Calculated properties

Mg2SbN3 (C2/m, No. 12) / r2SCAN / calculated band gap 2.80 eV
Au2Cd3In (Pmc21, No. 26), (101) facet / r2SCAN / surface energy 0.63 J/m²
BiSbTeSe2 (R3m, No. 160) / HSE06 / calculated band gap 0.74 eV [measured: BiSbTeSe2 (tetradymite solid solution, R-3m): band gap 0.3 eV (77 K, scanning tunneling spectroscopy)]
ZnAlON (Pmc21, No. 26) / a fit to the RPA's screening (on r2SCAN's bands) / inverse range of the screening 1.41 Å⁻¹
TaPt (P4/mmm, No. 123) / r2SCAN / bulk modulus 267 GPa
Ta4Fe4Si7 (I4/mmm, No. 139) / r2SCAN / largest atomic moment 1.58 μB / magnetisation 0.00 T / size of the spin polarisation at Fermi level 0.00 % / lead of parallel spins over the best other order -25 meV per magnetic atom
chalcopyrite copper gallium telluride (I-42d, No. 122), temperature: 300 / HSE06 / lattice thermal conductivity along c at 300 K by the Boltzmann equation in HSE06 10.20 W/(m K) [measured: thermal conductivity 6.7 W/(m K) (300 K, less the electrons' part, lattice part)]
chalcopyrite copper aluminum ditelluride / AMSET without the carriers' screening of phonons (r2SCAN's bands fitted to HSE06's, with spin-orbit coupling) / share of polar phonons in the pure crystal's scattering of electrons at 600 K 90 % / ratio of the best axis's peak power factor with electrons at 600 K by AMSET to the worst axis's at that doping 1.4 / peak power factor with electrons at 600 K by AMSET along the best axis 46.7 μW/(cm K²) / conductivity with 10¹⁹ electrons per cm³ at 600 K by AMSET 87 S/cm / mobility with 10¹⁹ electrons per cm³ at 600 K by AMSET 54 cm²/(V s)
magnesium orthotellurate (Mg3TeO6) (R-3, No. 148), gap: HSE06, wavelength: 193, thickness: 500 / an independent-particle absorption spectrum (r2SCAN, shifted to HSE06's gap) / calculated height of the onset of absorption above the band gap 0.44 eV / refractive index at 193 nm 2.14 / birefringence at 193 nm 0.024
Zr4NiP (I422, No. 97) / r2SCAN / volume 18.4 Å³ per atom
TaGe (P213) / PBEsol / formation energy -0.37 eV per atom
LaPd2Ga (Pnma, No. 62) / r2SCAN / net magnetic moment 0.00 μB per atom
Ca2Ge3O8 (C2/m, No. 12) / r2SCAN / lattice thermal conductivity along a at 300 K by the Boltzmann equation in r2SCAN 7.33 W/(m K) / lattice thermal conductivity along b at 300 K by the Boltzmann equation in r2SCAN 6.06 W/(m K) / lattice thermal conductivity along c at 300 K by the Boltzmann equation in r2SCAN 9.94 W/(m K) / free path beyond which half of the heat is carried at 300 K by the Boltzmann equation in r2SCAN 42.2 nm / mean lattice thermal conductivity with one isotope of each element at 300 K by the Boltzmann equation in r2SCAN 7.62 W/(m K) / share of the heat-carrying phonons' scattering that is by four-phonon collisions at 300 K by the Boltzmann equation in r2SCAN 6.9 %
ZrCu4Si2 (R-3m, No. 166) / r2SCAN / net magnetic moment 0.00 μB per atom
Li2Mg3Si2 (R3m, No. 160) / r2SCAN / volume 18.3 Å³ per atom
Na2AsTe3 (P21/c) / r2SCAN+rVV10 / bulk modulus 17 GPa
Fe5Al6 (I4/mmm, No. 139), (001) facet / r2SCAN+rVV10 / work function 3.50 eV
ordered Al2CSe0.5S0.5 (P3m1, No. 156), (0001) facet / r2SCAN / surface energy 0.03 J/m²
Cu2CdSiS4 (I-42m, No. 121), (105) facet / r2SCAN / surface energy 0.52 J/m²
MnFe3Al4 (I4/mmm, No. 139), j: 1.0, double counting: fixed, bands: r2scan, kelvin: 600 / r2SCAN+DMFT at 600 K with J = 1 eV and a fixed double counting, paramagnetic, with an assumed rate for phonons / paramagnet's resistivity at 600 K by DMFT 77 μΩ cm / paramagnet's Seebeck coefficient at 600 K by DMFT 0.0 μV/K
Sc5Bi4Te (I4/m) / the Boltzmann equation for a metal (r2SCAN, scaled by Ziman's formula, with PBEsol's spin-orbit correction) / phonon-limited resistivity at 77 K by Ziman's formula in r2SCAN, with any correction for spin-orbit coupling 4.17 μΩ cm
Ni19Ge12 (C2, No. 5) / r2SCAN / width of the hyperbolic range of photon energy 0.00 eV / chroma C* 11 / lightness L* 75 / redness a* 1 / yellowness b* 11 / least plasma energy over polarisations 2.54 eV
melilite-type Y2Be2GeO7 / r2SCAN / lattice thermal conductivity along a at 300 K by the Boltzmann equation in r2SCAN 4.97 W/(m K) / lattice thermal conductivity along b at 300 K by the Boltzmann equation in r2SCAN 4.97 W/(m K) / lattice thermal conductivity along c at 300 K by the Boltzmann equation in r2SCAN 5.76 W/(m K) / free path beyond which half of the heat is carried at 300 K by the Boltzmann equation in r2SCAN 56.2 nm / mean lattice thermal conductivity with one isotope of each element at 300 K by the Boltzmann equation in r2SCAN 5.26 W/(m K) / share of the heat-carrying phonons' scattering that is by four-phonon collisions at 300 K by the Boltzmann equation in r2SCAN 6.2 %
Mn3OF5 (C2/m, No. 12) / r2SCAN / free path beyond which half of the heat is carried at 300 K by the Boltzmann equation in r2SCAN 13.4 nm / share of the heat-carrying phonons' scattering that is by four-phonon collisions at 300 K by the Boltzmann equation in r2SCAN 10.3 %